{"formula": "Ta₄CoSr₆LiO₁₈", "sg": "P3̄, No. 147", "xc": "r2SCAN+rVV10", "atomic volume [A^3/atom]": 12.4}
{"formula": "Mg3MoB8", "sg": "P6/mmm", "xc": "DFT (r2SCAN)", "D_calc [g/cc]": 3.81, "energy relative to competing phases [meV per atom]": 33, "cohesive energy (E_coh) [eV per atom]": 5.26, "density of states at the Fermi energy [per eV per atom]": 0.24}
{"formula": "Cr₃Ni₂Rb₂O₁₂", "sg": "P2₁3, No. 198", "xc": "r2SCAN+U", "formation energy [eV per atom]": -1.77}
{"formula": "V₂SiO₄", "sg": "Fd3̄m, No. 227", "xc": "r2SCAN+U", "maximum local moment m_max [μB]": 2.14, "saturation magnetisation μ_0M_s [T]": 0.00, "energy advantage of parallel spin alignment over the best alternative arrangement [meV per magnetic atom]": -350}
{"formula": "Hf₄Zn₄Cd₂Ba₇O₂₁", "sg": "C2/m, No. 12", "xc": "DFT (r2SCAN)", "net magnetic moment μ [μB/atom]": 0.00}
{"formula": "Nb₂Zr", "sg": "P6₃/mmc, No. 194", "xc": "r2SCAN+D4", "compression modulus [GPa]": 146}
{"formula": "Zr₄N₃", "sg": "P4/mmm, No. 123", "case": "(001) facet", "xc": "DFT (PBEsol)", "γ_surf [J/m²]": 1.60}
{"formula": "Cr₂U₂C₃", "sg": "C2/m, No. 12", "case": "(001) facet, spin-unpolarized", "xc": "DFT (PBEsol)", "E_vac − EF [eV]": 3.73}
{"formula": "Au₃Dy₃Sb₄", "sg": "I4̄3d, No. 220", "xc": "DFT (r2SCAN)", "remark": "4f levels left out", "calculated energy gap [eV]": 0.78}
{"formula": "Y5Pt2In4", "sg": "Pbam", "xc": "DFT (r2SCAN)", "formation energy [eV per atom]": -0.95}
{"formula": "PbBa₂SbO₆", "sg": "R3̄, No. 148", "xc": "r2SCAN+rVV10", "D_calc [g/cc]": 7.58, "energy relative to competing phases [meV per atom]": -11, "cohesive energy (E_coh) [eV per atom]": 4.99, "density of states at the Fermi energy [per eV per atom]": 0.11}
{"formula": "Zn₃CdSe₄", "sg": "Pmn2₁, No. 31", "xc": "hybrid DFT (HSE06)", "calculated energy gap [eV]": 2.21, "experimental value": "Zn3CdSe4 (alloy, F-43m): band gap = 2.46 eV (film, 15 K, photoluminescence)"}
{"formula": "ZnCuAgSiTe₄", "sg": "I4̄, No. 82", "case": "temperature: 900, bands: hse06, carriers: holes, doping: 19", "xc": "phonons at Γ and the response to a field (r2SCAN+rVV10)", "static dielectric constant used in AMSET": 11.6, "effective polar phonon energy [meV]": 24}
{"formula": "orpiment (As₂S₃)", "sg": "P2₁/c, No. 14", "xc": "hybrid DFT (HSE06)", "calculated lowest direct bandgap [eV]": 2.94, "experimental value": "As2S3 (phase not stated): smallest direct gap = 2.8 eV (single crystal, absorption)"}
{"formula": "tetragonal double perovskite GaSr₂SbO₆", "xc": "hybrid DFT (HSE06)", "net magnetic moment μ [μB/atom]": 0.00}
{"formula": "HAsTeO₅", "sg": "P2₁/c, No. 14", "xc": "the Bethe-Salpeter equation (on r2SCAN's bands)", "Eb^BSE (lowest singlet exciton) [eV]": 0.726, "E(S1) − E(T1) [meV]": 563.3, "oscillator strength of the first bright exciton along its strongest polarization direction [per nm³]": 3.7, "total oscillator strength f_tot of the first bright exciton [per nm³]": 1.24, "energy of the first non-dark singlet exciton relative to the lowest singlet [meV]": 0.000, "energy offset ΔE of the lowest optically bright exciton from the lowest singlet state [meV]": 0.000}
{"formula": "CdZnSb2", "sg": "Pca21", "case": "temperature: 600, bands: hse06, carriers: electrons, doping: 19", "xc": "AMSET without the carriers' screening of phonons (r2SCAN's bands fitted to HSE06's, with spin-orbit coupling)", "μn at 600 K from AMSET [cm² V⁻¹ s⁻¹]": 224, "second-best-axis μn at 600 K computed with AMSET [cm² V⁻¹ s⁻¹]": 218, "ratio of POP to total scattering rate for electrons in the pristine crystal at T = 600 K [%]": 91, "Fröhlich scattering rate for electrons in the pristine material at 600 K [per ps]": 36.4, "μn from AMSET at 600 K and 10¹⁹ electrons/cm³ [cm² V⁻¹ s⁻¹]": 194, "AMSET n-type conductivity at 600 K for n = 10¹⁹ cm⁻³ [S/cm]": 311}
{"formula": "TiO₂", "sg": "P4₂/nmc, No. 137", "xc": "DFT (r2SCAN)", "net magnetic moment μ [μB/atom]": 0.00}
{"formula": "MoMgO₄", "sg": "P2₁/c, No. 14", "xc": "r2SCAN+U", "formation energy [eV per atom]": -2.34, "experimental value": "MoMgO4 (C2/m): formation enthalpy = -329.9 kcal/mol (298 K)"}
{"formula": "Bi3SbTe6", "sg": "P21/m", "xc": "r2SCAN+rVV10", "calculated energy gap [eV]": 0.75}
{"formula": "Rh₃Mn₄O₁₄", "sg": "P4₂/mnm, No. 136", "xc": "r2SCAN+U", "calculated energy gap [eV]": 0.00}
{"formula": "3R-MoSe₂", "sg": "R3m, No. 160", "case": "(112̄0) facet", "xc": "r2SCAN+rVV10", "γ_surf [J/m²]": 1.87}
{"formula": "Ba₃Ti₃O₁₂B₂", "sg": "P6̄2m, No. 189", "xc": "DFT (r2SCAN)", "remark": "without LO-TO splitting", "maximum zone-center phonon frequency (no LO-TO splitting) [1/cm]": 1326}
{"formula": "HgMgO₂", "sg": "R3̄m, No. 166", "xc": "r2SCAN+rVV10", "formation energy [eV per atom]": -1.74}